First-principles data

Within r2SCAN meta-GGA, Ba2Ni5Ge4 (space group C2/m, monoclinic) (+1.6% equibiaxial strain in (010)) is found to have an electronic DOS in a window of about ±0.4 eV centered on the Fermi energy of 0.563 states/eV per atom, an E_strain of 4.458 meV/atom and an average in-plane stress (σxx + σyy)/2 (tensile > 0) of 2.316 GPa.

HfSiO4 (space group Cmmm, orthorhombic) was studied in DFT-LDA, where its orientationally averaged effective hole mass (harmonic average) equals 1.608 m₀, its isotropic shear modulus μ (Hill approximation) equals 141.7 GPa and its VRH Young's modulus equals 362.2 GPa. Measurements on HfSiO4 (I41/amd) find a Young's modulus of 297 GPa (powder, nanoindentation).